DFT results

HSE06@PBE run on Ga2Al2As3Sb (No. 5), substitutional P on the As site (site 1 of 2), 1 in 12 finished: calculated widest band gap in the vicinity of the Fermi level = 1.523 eV, calculated energy gap between occupied and unoccupied states = 1.523 eV
HSE06@PBE run on WSTe (No. 164), free-standing 2D crystal, 3 layers finished: calculated minimum direct band gap = 2.066 eV
GGA-PBE run on LuSc2N3 (P-3m1), (10-10) surface, 11.2 Å film finished: density of states within about 0.2 eV of the Fermi energy = 0.224 states/eV per atom
vdW-DF-C09 run on MoGeSi (I4mm), (110) surface, 4.6 Å film finished: WF = 4.25 eV
GGA-PBE run on stishovite (SiO2) (P42/mnm), F substituting for O, 25% F (remark: doubtful) finished: relative change in volume per atom = 61.21 %
GGA-PBEsol run on WGeSi (No. 107), (110) slab, 9.2 Å film finished: WF = 4.44 eV
vdW-DF-cx run on NaSbO2 (C2/c) (remark: doubtful: it includes the strain energy of another functional's geometry) finished: formation energy = -1.51 eV atom⁻¹
r²SCAN run on B2 AlRu (Pm-3m) finished: a = 2.982 Å; vs observed: a = 2.992 Å (diffraction)
DFT-LDA run on NbZn3, (111) film, about 9 Å thick, with Cd for the outermost Zn finished: WF = 4.45 eV
HSEsol run on InGaAlAs3 (No. 156), (11-20) slab, 10.3 Å film finished: calculated band gap = 1.37 eV
r²SCAN run on LiCuAl10O16 (No. 10) (remark: doubtful) finished: calculated widest band gap in the vicinity of the Fermi level = 1.069 eV
GGA-PBEsol run on Cr3Se4 (C2/m), (001) surface, 16.8 Å film finished: calculated band gap = 0.00 eV